CuNbRh2 [No. 225] was studied in optB86b-vdW, where its V/N equals 14.3 Å³ per atom.
Within r2SCAN0, BaLiP2Sc [No. 119] is found to have a V/N of 23.6 Å³ per atom.
Ge2Pt2STe [No. 4] (at 20 gigapascals) was studied in HSE06, where its V/N equals 16.8 Å³ per atom.
Within r2SCAN, Mg4O5Zn [No. 87] is found to have a V/N of 9.3 Å³ per atom.
BaMgRb2Sb2 [No. 115] was studied in PET-OMAD-S (machine-learned potential), where its V/N equals 40.7 Å³ per atom.
CoGe2 [No. 64] was studied in r2SCAN, where its V/N equals 14.1 Å³ per atom.
Within r2SCAN+D3(BJ)-ATM, AlCuO2 [No. 122] is found to have a V/N of 10.8 Å³ per atom. Experiment gives AlCuO2 (R-3m) a volume of 10.04 Å³/atom (diffraction).
Lu4S3SeTe3 [No. 5] was studied in r2SCAN+SOC, where its V/N equals 26.7 Å³ per atom.
GaO2SeY [No. 99] was studied in r2SCAN, where its V/N equals 16.3 Å³ per atom.
Within EAM (force field), AlCo5 [No. 38] is found to have a V/N of 11.8 Å³ per atom.
MgO6Ta2 [No. 136] ((001)-plane biaxial strain: +1.5%) was studied in PBEsol, where its V/N equals 11.6 Å³ per atom. In experiments on unstrained MgO6Ta2 (P42/mnm), the volume is 11.38 Å³/atom (diffraction).
spinel Al2CdO4 was studied in PBEsol, where its V/N equals 10.6 Å³ per atom.
Within PBEsol, Be3HgS4 [No. 215] is found to have a V/N of 16.7 Å³ per atom.
Ba3Sr3B2P2O6 [P-6m2] was studied in PBEsol, where its V/N equals 20.2 Å³ per atom.
SSe3Te2Y4 [No. 5] was studied in LDA, where its V/N equals 29.6 Å³ per atom.
Within mBEEF, A15 V3Au [Pm-3n] is found to have a V/N of 14.0 Å³ per atom. In experiments on V3Au (Pm-3m), the volume is 15.57 Å³/atom (diffraction).